When ordered Ba0.5Sr0.5HfO3 in Amm2 is calculated with GGA-PBEsol, the hole effective mass mh* harmonically averaged over directions is 0.870 mₑ.

We ran r²SCAN on ordered Cs0.5Na0.5Cl in R-3m and found that its hole effective mass mh* harmonically averaged over directions is 1.355 mₑ.

When SnGeTe2 in Pmn21 (-2.25% biaxial strain in the (010) plane) is calculated with r²SCAN (remark: doubtful), the density of states N(E) averaged over approximately EF ± 0.2 eV is 0.043 states/eV per atom.

When RuCu2Al in Fm-3m (on the lattice of ZrCu2Al) is calculated with GGA-PBEsol, the minimum optical phonon frequency ω_min at the Γ point (imaginary modes negative) is 114.5 cm⁻¹.

We ran GGA-PBE on Li2CdNb2O7 in I4/mmm (on the lattice of Li2SrNb2O7) and found that its avg. NN distance rNN is 2.043 Å and its average distance from the Cd site to its 12 nearest neighbors is 2.761 Å.

When Hf2Au (I4/mmm) is measured, the volume is 20.19 Å³/atom (diffraction). When Hf2Au in I4/mmm is calculated with GGA-PBEsol, the mean atomic volume is 20 A^3/atom.

We ran GGA-PBE on Si3CGe2 in P3m1 (-4.5% biaxial strain in the (0001) plane, other dimensions held) and found that its density of states N(E) averaged over approximately EF ± 0.2 eV is 0.229 states/eV per atom.

When ordered Cd0.6Zn0.4S0.8Se0.2 in R3m is calculated with PET-OMat-S (machine-learned potential), the C44 is 18.44 GPa, the Poisson's ratio (Voigt–Reuss–Hill average) is 0.330, the isotropic aggregate VP is 4.245 km/s, the polycrystalline shear wave velocity is 2.136 km/s and the θD from elastic constants is 245.9 K.

We ran HSE06@PBE on ordered W0.75Mo0.25S0.5Se1.5 in Pm (-1.5% uniaxial strain along [010]) and found that its theoretical smallest valence-to-conduction band gap at the same k-point is 1.573 eV.

We ran GGA-PBEsol on YScIn2N4 in P2/m (-0.5% uniaxial strain along [100]) and found that its mean atomic volume is 13 A^3/atom.

When L10 CoPt in P4/mmm is calculated with r²SCAN, the minimum optical phonon frequency ω_min at the Γ point (imaginary modes negative) is 155.4 cm⁻¹.

We ran GGA-PBE on CaSnSe2 in R-3m (+2.25% biaxial strain in the (11-20) plane, other dimensions held) and found that its theoretical smallest valence-to-conduction band gap at the same k-point is 1.025 eV.

We ran HSE06@PBE on ordered In0.375Ga0.625Se0.75S0.25 in P3m1 and found that its theoretical band gap Eg is 1.5 eV.

When Ba3Cd2As4 in C2/m (-1% biaxial strain in the (100) plane) is calculated with GGA-PBE, the maximum distance from Ba to its first-shell neighbors is 4.039 Å and the (100) out-of-plane strain is 0.551 %.

When ZrWMo4N6 in P3m1 (+3% uniaxial strain along [1-100], other dimensions held) is calculated with r²SCAN, the density of states N(E) averaged over approximately EF ± 0.4 eV is 0.427 states/eV per atom, the E_strained − E_unstrained is 14.86 meV/atom and the σ (uniaxial, tension positive) is 15.32 GPa.

In experiments on unstrained CaCl2 (Pnnm), the band gap is 10.5 eV (single crystal, XPS and quantum yield). We ran HSE on hydrophilite (CaCl2) (+2% biaxial strain in the (100) plane) and found that its theoretical band gap Eg is 7.0 eV.